Task: estimate the LDA result for TiMoN2 (P6_3/mmc) (-1% biaxial strain in the (0001) plane).
Answer: perpendicular strain ε_⊥ along the (0001) normal 0.469 %

Q: What does PBE give for Na2BaMgP2O8 (P-3) (remark: without LO-TO splitting)?
A: The highest optical phonon frequency at Γ is 1069 cm-1.

Task: estimate the PBEsol result for a freestanding sheet of VSe2 (-1% biaxial strain in its plane).
Answer: net spin moment 0.3 μ_B/atom

Q: What does PBEsol give for HfNb2VC4 (R3m)?
A: The cell volume per atom is 11 Å3/atom.

Task: estimate the PBEsol result for SbB3N4 (Pmm2) (remark: doubtful: it includes the strain energy of another functional's geometry).
Answer: formation energy from the elements 0.0 eV/atom

Q: What does rigid-ion Morse (force field) give for fluorite-type SiO2 (Fm-3m)?
A: The total-energy difference E − E_P63/mmc is 1134 meV atom⁻¹.

Task: estimate the PBE result for GeSiO4 (Cmmm) (at 6 GPa).
Answer: low-frequency dielectric constant 12

Task: estimate the PBE+D3(BJ) result for Bi2Sb2Se3Te3 (R3m) (-2% uniaxial strain along [1-100]).
Answer: a 4.149 Å, length of lattice vector c 58.77 Å, volumetric mass density 7.197 g/cm3, average nearest-neighbor distance ⟨d_NN⟩ 2.968 Å, minimum distance from Sb to its nearest neighbors 2.967 Å and distance from Sb to its farthest first-shell neighbor 3.014 Å

Q: What does PBE give for La2NiLiSb4 (P-4m2) (+2% biaxial strain in the (100) plane, other dimensions held)?
A: The calculated band gap E_g is 0.0 eV.

Task: estimate the PBEsol result for HfNiSi (F-43m).
Answer: formation energy from the elements -0.9 eV/atom

Q: What does SevenNet-0 (machine-learned potential) give for TaNbP2 (Imm2) (-1.2% biaxial strain in the (010) plane)?
A: The cell volume per atom is 16 Å3/atom.

Q: What does PBEsol give for TaO2 (Pa-3)?
A: The cell volume per atom is 11 Å3/atom.
In experiments on TaO2 (I41/a), the volume is 11.31 Å³/atom (diffraction).

Q: What does PBE give for Ag2GeO3 (Cmc2_1)?
A: The calculated band gap E_g is 0.0 eV.
In the lab, Ag2GeO3 (phase not stated) shows a band gap of 1.8 eV.

Task: estimate the PBEsol result for zinc blende MgSe (F-43m).
Answer: ν_VRH 0.358, polycrystalline longitudinal sound velocity 4.558 km/s, transverse acoustic velocity v_T in polycrystalline form 2.144 km/s and elastic Debye temperature θ_D 242.1 K

Q: What does LDA give for ZnHgSeTe (Pmm2) (+4.5% biaxial strain in the (001) plane, other dimensions held)?
A: The strain energy per atom is 37.59 meV atom⁻¹ and the average in-plane normal stress (+ tensile, − compressive) is 4.389 GPa.

Task: estimate the PBE result for Sr2HfTiO6 (I4/m) (remark: doubtful).
Answer: harmonic average of the effective mass of holes over crystal directions 1.866 mₑ